First-principles data

[MACE-MPA-0 (machine-learned potential)] orthorhombic TaMo in Cmmm: volume = 16.8 Å³ per atom
[r2SCAN] monoclinic Cd4ZnHgTe6 in Pm: volume = 34.1 Å³ per atom
[rSCAN] rhombohedral TaMo2N3 in R32: volume = 10.3 Å³ per atom
[PET-OMat-S (machine-learned potential)] yuanjiangite (AuSn): volume = 23.9 Å³ per atom [observed: volume 22.35 Å³/atom (diffraction)]